First-principles data

crystal  symmetry  case  functional  remark  bulk modulus [GPa]  measured
hexagonal AlGaInP$_{3}$  #186  -  PET-OMat-S (machine-learned potential)  -  70  -
L12 LuAl3  Pm-3m  on the lattice of LuGa3  DFT-PBE  -  76  -
rhombohedral ZnCdS$_{2}$  #160  -  DFT-PBEsol  -  68  -
NaNbO3  R3m  -  DFT-PBE  doubtful: the cell is unstable against strain in DFT  142  NaNbO3 (Pbcm): bulk modulus 157.5 GPa (298 K)
FeCo7  Pmm2  -  MACE-MPA-0 (machine-learned potential)  -  179  -
tetragonal Ru$_{2}$PbCaO$_{6}$  #123  -  MACE-MPA-0 (machine-learned potential)  -  170  -
InGaSb2  P3m1  -  PET-MAD-S 1.6+D3(BJ) (machine-learned potential)  -  46  -
trigonal Hg$_{2}$CdTe$_{3}$  #156  -  Stillinger-Weber (force field)  -  42  -
orthorhombic Ni$_{5}$Pt$_{3}$CoFe$_{3}$  #25  -  EAM (force field)  -  184  -
hexagonal Zn$_{3}$Pd  #187  -  DFT (LDA)  -  150  -
diamond-cubic Ge  Fd-3m  -  DFT (LDA)  -  73  bulk modulus 77 GPa (diamond cubic)
tetragonal NbTiSr$_{2}$O$_{6}$  #123  -  MACE-MPA-0 (machine-learned potential)  -  168  -